Calculated properties

According to GFN1-xTB (tight binding), zinc-blende copper(I) bromide has a V/N of 24.5 Å3/atom. When it is measured, the volume is 23.09 Å³/atom (diffraction).
At the DFT (PBEsol) level, LaAl2N3 (P-3m1) shows a V/N of 11.1 Å3/atom.
According to PET-MAD-S 1.6+D3(BJ) (machine-learned potential), rhombohedral Cd3Hg2S3Se2 (R3m) (biaxially strained by -1.5% in the (0001) plane) has a V/N of 26.2 Å3/atom.
According to DFT (PBE), cubic strontium titanate (Pm-3m) has a V/N of 12.2 Å3/atom. Measurements on SrTiO3 (Pm-3m) find a volume of 11.91 Å³/atom (diffraction).
According to DFT (PBEsol), trigonal Ti3Ta2NbC6 (P3m1) (biaxially strained by +0.8% in the (0001) plane) has a V/N of 10.6 Å3/atom.
According to MACE-MPA-0 (machine-learned potential), ScCu2GaO4 (P-3m1) (+1.6% uniaxial strain along [0001]) has a V/N of 12.5 Å3/atom.
At the DFT (PBE) level, tetragonal CsYTi2O6 (P4/mmm) (under 10 GPa pressure) shows a V/N of 11.8 Å3/atom.
At the MACE-MPA-0 (machine-learned potential) level, Cu2CoMnO4 (I-4m2) (remark: doubtful: it relaxed to a cell whose proportions differ from the given one's by over 8%) shows a V/N of 10.5 Å3/atom.
At the DFT (PBEsol) level, trigonal HfZr2N3 (P-3m1) shows a V/N of 11.6 Å3/atom.
According to EAM (force field), orthorhombic CoPt2Ni (Cmmm) (biaxially strained by -0.75% in the (100) plane) (remark: not the ground state) has a V/N of 12.7 Å3/atom.
At the r²SCAN+SOC level, tetragonal TiSF2 (P4/mmm) shows a V/N of 17.5 Å3/atom.
According to DFT-LDA, rhombohedral gallium(II) sulfide (R-3m) (-2% strain applied along the [1-100] axis) has a V/N of 20.6 Å3/atom. In the lab, unstrained GaS (P63/mmc) shows a volume of 21.57 Å³/atom (diffraction).